Calculated properties

crystal; symmetry; case; method; result; experimental value
orthorhombic O6 Sn1 Sr2 Zr1; Amm2; -; MACE-MPA-0+D3(BJ) (machine-learned potential); minimum optical phonon frequency ω_min at the Γ point (imaginary modes negative) 22.02 cm-1; -
monoclinic hafnium(IV) silicate (HfSiO4); P21/c; -; DFT-PBEsol; volume 10 Å³/atom; HfSiO4 (I41/amd): volume 10.73 Å³/atom (diffraction)
rock-salt hafnium(III) nitride; -; on the lattice of HfC; DFT (LDA); calculated energy gap 0.0 eV; unstrained HfN (Fm-3m): band gap 0 eV (a metal, no gap)
monoclinic Ag2 Al1 Ga1 O4; C2/m; -; SevenNet-l3i5 (machine-learned potential); volume 11 Å³/atom; -
In3GaP4; R3m; -; DFT (LDA); directional harmonic mean hole mass ⟨1/m_h*⟩⁻¹ 0.134 m₀; -
AgCoO2; R-3m; -; DFT-PBEsol; "density ρ 7.961 g/cm^3; average nearest-neighbor distance ⟨d_NN⟩ 2.074 angstrom; a 2.801 angstrom"; a = 2.873, c = 18.336 Å (3-layer polytype, powder)
monoclinic Al2 Ga2 O8 Sn1; C2/m; +2% uniaxial strain along [001]; revPBE; volume 12 Å³/atom; -
tetragonal hafnium(IV) oxide (HfO2); P42/nmc; +1% uniaxial strain along [001]; DFT-PBEsol; volume 11 Å³/atom; unstrained HfO2 (P21/c): volume 11.53 Å³/atom (diffraction)